{"formula": "RbAgZnO2", "sg": "I4mm", "xc": "N12", "V/N [Å3/atom]": 18.8}
{"formula": "CsNaSeF6", "sg": "P312", "case": "-1% biaxial strain in the (0001) plane", "xc": "PBEsol", "V/N [Å3/atom]": 20.0}
{"formula": "Cu2ZnSnS4", "sg": "I-4", "case": "-1.5% uniaxial strain along [001]", "xc": "PBEsol", "V/N [Å3/atom]": 19.3, "expt.": "unstrained Cu2ZnSnS4 (I-4): volume 20.02 Å³/atom (293 K, diffraction)"}
{"formula": "RbTaF3", "sg": "Pm-3m", "xc": "PBEsol", "V/N [Å3/atom]": 15.8}
{"formula": "La3CSb", "sg": "Pm-3m", "xc": "MS1", "V/N [Å3/atom]": 27.6}
{"formula": "CoNiZnGe", "sg": "I-4m2", "xc": "HSE12s", "V/N [Å3/atom]": 11.6}
{"formula": "Hf2WN3", "sg": "Immm", "xc": "PBEsol", "V/N [Å3/atom]": 10.9}
{"formula": "WCo5", "sg": "P-62m", "xc": "SevenNet-0 (machine-learned potential)", "V/N [Å3/atom]": 11.3}
{"formula": "CsK2F3", "sg": "P-3m1", "xc": "PBEsol", "V/N [Å3/atom]": 21.1}
{"formula": "Ti2WC2", "sg": "R3m", "xc": "OFR2", "V/N [Å3/atom]": 11.5}
{"formula": "ZrCrN", "sg": "P4/nmm", "xc": "r2SCAN", "V/N [Å3/atom]": 12.1}
{"formula": "Ti6HfAl", "sg": "P-6m2", "xc": "HSE06", "V/N [Å3/atom]": 17.7}
{"formula": "In3Ga3Se2STe3", "sg": "P1", "xc": "HSE06+D3", "V/N [Å3/atom]": 30.0}
{"formula": "GaAl2Sb3", "sg": "I-4m2", "xc": "PBEsol", "V/N [Å3/atom]": 29.1}
{"formula": "LiTiRhSi", "sg": "F-43m", "xc": "PBEsol", "V/N [Å3/atom]": 12.9}
{"formula": "Ga4AlAsP4", "sg": "R3m", "xc": "r2SCAN", "V/N [Å3/atom]": 20.8}
{"formula": "KLaSi2O6", "sg": "Fm-3m", "xc": "LC-ωPBE", "V/N [Å3/atom]": 9.7}
{"formula": "HfNb2Au", "sg": "P4/mmm", "xc": "LDA", "V/N [Å3/atom]": 17.7}
{"formula": "TaRuN2", "sg": "Pmm2", "xc": "r²SCAN+SOC", "V/N [Å3/atom]": 11.1}
{"formula": "Al5N2As3", "sg": "R3m", "xc": "PBEsol", "V/N [Å3/atom]": 17.3}
{"formula": "HfPt2Ni", "sg": "P4/mmm", "xc": "PBEsol", "V/N [Å3/atom]": 14.8}
{"formula": "ZrSi2C3", "sg": "Pmm2", "xc": "PET-MAD-S 1.6 (machine-learned potential)", "V/N [Å3/atom]": 12.2}
{"formula": "Hf2NiAl3", "sg": "R-3m", "xc": "PBEsol", "V/N [Å3/atom]": 15.9}
{"formula": "SrZrAu2Zn2", "sg": "P-3m1", "xc": "LDA", "V/N [Å3/atom]": 20.3}